Computed values

Crystal; Space group; System; Theory; Remark; Result; measured
Pd3Au3Sn2; Pmm2; -; DFT-PBEsol; -; near-Fermi-level density of states (DOS, window half-width ≈ 0.2 eV) 0.396 states/eV per atom; -
Ni4AuCuSn2; Amm2; -0.5% uniaxial strain along [100]; WC; -; near-Fermi-level density of states (DOS, window half-width ≈ 0.2 eV) 0.590 states/eV per atom; -
D03 Mn3Ga; -; on the lattice of Ru3Ga; DFT-r2SCAN; -; "near-Fermi-level density of states (DOS, window half-width ≈ 0.2 eV) 0.859 states/eV per atom; average band velocity magnitude at E_F 3.507 10⁵ m/s; electron spin polarization in an energy window around E_F -51.26 %; highest spin magnetic moment among all atomic sites 3.681 μB"; unstrained Mn3Ga (I4/mmm): ordered moment = 2 μB (powder, for Mn, neutron diffraction)
IrTe2; C2/m; +1% biaxial strain in the (001) plane; PW91; -; "near-Fermi-level density of states (DOS, window half-width ≈ 0.2 eV) 0.243 states/eV per atom; elastic strain energy 2.771 meV per atom; mean in-plane stress σ_∥ (positive = tensile) 1.724 GPa"; -
Mo2GaC MAX phase; -; -1.2% biaxial strain in the (11-20) plane; DFT-r2SCAN; -; "near-Fermi-level density of states (DOS, window half-width ≈ 0.2 eV) 0.523 states/eV per atom; elastic strain energy 4.346 meV per atom; mean in-plane stress σ_∥ (positive = tensile) -4.411 GPa"; -
V3BiSb; R-3m; -0.5% biaxial strain in the (0001) plane; MS2; -; near-Fermi-level density of states (DOS, window half-width ≈ 0.2 eV) 0.932 states/eV per atom; -
CsCl-type MgY; -; -; DFT-PBEsol; -; "near-Fermi-level density of states (DOS, window half-width ≈ 0.2 eV) 1.260 states/eV per atom; average band velocity magnitude at E_F 3.015 10⁵ m/s"; -
rocksalt TiN; -; -; RPBE; -; "near-Fermi-level density of states (DOS, window half-width ≈ 0.2 eV) 0.435 states/eV per atom; average band velocity magnitude at E_F 6.917 10⁵ m/s"; -
Ca2Pd3Ge; R-3m; -; DFT-r2SCAN; -; near-Fermi-level density of states (DOS, window half-width ≈ 0.2 eV) 0.284 states/eV per atom; -
AuNiIn8; C222; -; DFT-PBEsol; doubtful: the k-mesh, or the interpolation on it, may be too coarse; near-Fermi-level density of states (DOS, window half-width ≈ 0.2 eV) 0.447 states/eV per atom; -
AgCu5Pb2; Amm2; -; RPBE; -; near-Fermi-level density of states (DOS, window half-width ≈ 0.2 eV) 0.305 states/eV per atom; -
ZrTa3Si4; Pm; -; DFT (LDA); -; near-Fermi-level density of states (DOS, window half-width ≈ 0.2 eV) 0.478 states/eV per atom; -
KNi2Se2; I4/mmm; +2% biaxial strain in the (001) plane, other dimensions held; AM05; -; "near-Fermi-level density of states (DOS, window half-width ≈ 0.2 eV) 1.152 states/eV per atom; elastic strain energy 5.054 meV per atom; mean in-plane stress σ_∥ (positive = tensile) 1.898 GPa"; -
NbAs; Fm-3m; -; DFT (LDA); -; near-Fermi-level density of states (DOS, window half-width ≈ 0.2 eV) 0.852 states/eV per atom; -
RuCoNiGe6; P3m1; +3.6% shear strain between [1-100] and [0001]; DFT-PBE; -; near-Fermi-level density of states (DOS, window half-width ≈ 0.2 eV) 0.445 states/eV per atom; -
InGaSeTe2; R3m; -; rVV10; -; near-Fermi-level density of states (DOS, window half-width ≈ 0.2 eV) 0.443 states/eV per atom; -
TaTi3Si4; Pmmm; +0.5% biaxial strain in the (100) plane; DFT-PBE; -; "near-Fermi-level density of states (DOS, window half-width ≈ 0.2 eV) 0.620 states/eV per atom; elastic strain energy 0.428 meV per atom; mean in-plane stress σ_∥ (positive = tensile) 1.029 GPa"; -
SrAl2; Fd-3m; on the lattice of CaAl2; DFT-r2SCAN; -; near-Fermi-level density of states (DOS, window half-width ≈ 0.2 eV) 0.414 states/eV per atom; -
VCo2Si; Fm-3m; -; WC; -; "near-Fermi-level density of states (DOS, window half-width ≈ 0.2 eV) 0.978 states/eV per atom; average band velocity magnitude at E_F 1.854 10⁵ m/s; electron spin polarization in an energy window around E_F 37.81 %; highest spin magnetic moment among all atomic sites 0.977 μB"; -
TaCoW2; F-43m; -; r²SCAN+rVV10; not the ground state; "near-Fermi-level density of states (DOS, window half-width ≈ 0.2 eV) 0.401 states/eV per atom; average band velocity magnitude at E_F 3.540 10⁵ m/s; electron spin polarization in an energy window around E_F 21.72 %; highest spin magnetic moment among all atomic sites 1.635 μB"; -
MgCu2-type ZrV2; -; -3.6% biaxial strain in the (001) plane; DFT-PBEsol; -; "near-Fermi-level density of states (DOS, window half-width ≈ 0.2 eV) 1.700 states/eV per atom; elastic strain energy 12.36 meV per atom; mean in-plane stress σ_∥ (positive = tensile) -4.512 GPa"; -
BaNb3O6; R3m; -1% uniaxial strain along [0001]; DFT-PBE; -; near-Fermi-level density of states (DOS, window half-width ≈ 0.2 eV) 0.312 states/eV per atom; -
HfZrTiN3; P3m1; -; LAK; -; near-Fermi-level density of states (DOS, window half-width ≈ 0.2 eV) 0.343 states/eV per atom; -
NbWO5; I4mm; on the lattice of TiWO5; DFT-PBEsol; -; near-Fermi-level density of states (DOS, window half-width ≈ 0.2 eV) 0.252 states/eV per atom; -